Simulation summary

Q: What does r²SCAN give for ordered HfGe0.5Si0.5 (Pmma)?
A: The magnetic moment is 0.00 μB/atom.

Q: What does r²SCAN give for neutral v_O in MnTi3O6 (R-3) (O-rich limit)?
A: The formation energy is 5.80 eV.

Task: estimate the r²SCAN result for TiSn2O4 (P42/mbc) (face: (0 0 1)).
Answer: share of the equilibrium shape on {001} 0.0 %

Task: estimate the r²SCAN result for Li7O3F (P-3m1).
Answer: hole self-trapping energy 1.00 eV and depth of the self-trapped hole's level 2.57 eV

Task: estimate the GGA-PBEsol result for the (21-31) surface of YNi2Zn3 (P6/mmm) (no spin).
Answer: surface energy 1.65 J/m2

Q: What does revTPSS give for Na2TeO4 (Pbcn)?
A: The volume is 13.3 Å³/atom.
When it is measured, the volume is 13.22 Å³/atom (diffraction).

Q: What does r²SCAN give for Fe6Ni16Si7 (Fm-3m)?
A: The bulk modulus is 205 GPa.

Task: estimate the r²SCAN result for WNi5Cu3 (Pmmn).
Answer: bulk modulus 219 GPa

Task: estimate the r²SCAN result for Ti2Ir3Al (P-3m1).
Answer: density 13.29 g/cm³, energy above competing phases 106 meV/atom, cohesive energy 6.65 eV/atom and states at Fermi level 0.66 per eV per atom

Q: What does r²SCAN+rVV10 give for SrSc2Sn2Se (Pmmn)?
A: The shear modulus is 33 GPa and the Young's modulus is 85 GPa.

Task: estimate the r²SCAN result for ZnMoN2 (P63mc).
Answer: density 7.52 g/cm³, energy above competing phases 15 meV/atom and cohesive energy 4.59 eV/atom

Q: What does HSE give for AgCuHgSnS4 (I-4)?
A: The calculated band gap is 0.83 eV.

Task: estimate the r²SCAN+rVV10 result for PdBi (Pmma) (ISPIN = 1).
Answer: volume 22.4 Å³/atom
When PdBi (P63/mmc) is measured, the volume is 22.04 Å³/atom (diffraction).

Task: estimate the HSE result for MgGeWN4 (R3).
Answer: calculated band gap 3.66 eV

Q: What does HSE give for HgAl2Se2 (P-3m1)?
A: The calculated band gap is 0.58 eV.

Task: estimate the r²SCAN result for YPd5As (P4/mmm).
Answer: formation energy -0.72 eV/atom

Q: What does r²SCAN give for Ba3PON3 (P213)?
A: The density is 5.72 g/cm³, the energy above competing phases is 61 meV/atom and the cohesive energy is 4.80 eV/atom.

Task: estimate the r²SCAN+rVV10 result for ZnCoSe2 (I-42d).
Answer: bulk modulus 67 GPa

Q: What does r²SCAN give for Ti2Si (P63/mmc)?
A: The density is 4.58 g/cm³, the energy above competing phases is 57 meV/atom, the cohesive energy is 5.34 eV/atom and the states at Fermi level is 0.11 per eV per atom.

Q: What does r²SCAN give for a (1 2 0) slab of AgCu2PS4 (Pmn21)?
A: The surface energy is 0.22 J/m2.

Q: What does r²SCANh give for CaSn2Ru(SO4)6 (R3)?
A: The magnetic moment is 0.00 μB/atom.

Task: estimate the r²SCAN+rVV10 result for a (10-11) slab of CsBO2 (cesium metaborate) (R-3c).
Answer: surface energy 0.31 J/m2

Q: What does r²SCAN+U give for Zn4Fe2O7 (P21/m)?
A: The largest atomic moment is 3.71 μB, the magnetisation is 0.00 T and the lead of parallel spins over the best other order is -195 meV per magnetic atom.

Task: estimate the r²SCAN, harmonic result for Ti2AgC (P-3m1).
Answer: lowest optical phonon at Γ (negative if imaginary) by r2SCAN 57 cm⁻¹, highest phonon at Γ without the LO shift by r2SCAN 638 cm⁻¹, lowest phonon among the waves that double the cell (negative if imaginary) by r2SCAN 31 cm⁻¹, most imaginary phonon (negative, or 0 if there is none) by r2SCAN 0 cm⁻¹, top of the phonon spectrum by r2SCAN 672 cm⁻¹ and mean phonon frequency by r2SCAN 302 cm⁻¹